DFT results

| formula | symmetry | case | method | remark | result | experiment |
|---|---|---|---|---|---|---|
| CaTiPb2O6 | P4mm | -0.75% biaxial strain in the (001) plane | DFT-HSE06 | - | calculated band gap 1.66 eV | - |
| fct CoPt | - | -2.25% biaxial strain in the (001) plane | DFT-r2SCAN | - | calculated band gap 0.00 eV | unstrained CoPt (phase not stated): band gap = 0 eV (metallic, no gap) |
| TaNb2Co2Al7 | Cm | +1.5% uniaxial strain along [010] | DFT-r2SCAN | - | density of states within about 0.4 eV of the Fermi level 0.615 states/eV per atom; energy relative to the unstrained cell 2.904 meV/atom; uniaxial stress, positive in tension 4.210 GPa | - |
| ScCrO4 | I41/amd | started as Fddd | DFT-r2SCAN | - | density of states within about 0.4 eV of the Fermi level 0.323 states/eV per atom; spin polarisation near the Fermi level 99.81 %; largest spin moment on one atom 1.025 μB; energy relative to the I41/amd structure 0.000 meV/atom | - |
| GeGaBiSe | P3m1 | - | BLYP+D3 | doubtful: it relaxed to a cell whose proportions differ from the given one's by over 8% | lowest optical phonon at the zone centre (negative if imaginary) 45.96 cm⁻¹ | - |
| CuAlSnSe4 | Imma | - | TASK | - | calculated band gap 0.50 eV | CuAlSnSe4 (tetragonal): band gap = 1.9 eV |
| Hg2Zn5S7 | I-4m2 | -3% biaxial strain in the (001) plane | DD-PBE0 | - | calculated smallest direct gap 1.703 eV | - |
| 6R-tantalum diselenide | - | +1% uniaxial strain along [11-20] | rVV10 | - | volume 22.8 Å³/atom | unstrained TaSe2 (P63/mmc): volume = 21.67 Å³/atom (diffraction) |